Calculated properties

| crystal | space group | case | theory | result | expt. |
|---|---|---|---|---|---|
| Ti2CS | P63/mmc | - | DFT (r2SCAN) | crystal density 4.66 g/cm3; energy above the convex hull of competing phases -56 meV per atom; cohesive energy 6.40 eV atom⁻¹; electronic density of states at the Fermi level N(EF) 0.24 per eV per atom | density 4.62 g/cm³ (theoretical density from lattice parameters) |
| Gd3GaO6 | Cmc2_1, orthorhombic | - | harmonic phonons in HSE06 (as a correction to r2SCAN's, with PBEsol's Born charges) | HSE06 mean phonon frequency ⟨ω⟩ 315 cm-1; HSE06 zero-point energy 58.6 meV per atom; HSE06 frequency of the lowest cell-doubling zone-boundary mode (imaginary modes shown as negative) 54 cm-1; maximum phonon frequency (HSE06) 680 cm-1; one-dimensional root-mean-square displacement of gallium at 0 K (HSE06) 0.0364 Å; ⟨F⟩_Ga (HSE06) 366.3 N/m | - |
| monocalcium aluminate | P6_322, hexagonal | - | hybrid DFT (HSE06) | theoretical Eg (direct) 5.08 eV; crystal density 2.81 g/cm3; energy above the convex hull of competing phases 127 meV per atom | CaAl2O4 (P21/c): density 2.972 g/cm³ (298 K) |
| MgTa2O6 | P42/mnm | - | r2SCANh | V/N 11.3 Å3/atom | volume 11.38 Å³/atom (diffraction) |
| hexagonal bismuth phosphate | P3_121, trigonal | (10-10) surface | r2SCAN+rVV10 | surface formation energy 0.66 J/m^2 | - |
| CuMg2AlSe4 | I-4, tetragonal | - | DFT (r2SCAN) | ΔHf -1.10 eV atom⁻¹ | - |
| AuIn2 | Fm-3m | - | DFT (r2SCAN) | bulk elastic modulus 68 GPa | - |
| Ca4PdAu | C2/c, monoclinic | - | r2SCAN, from the Fermi surface | average plasma frequency ωp 2.94 eV | - |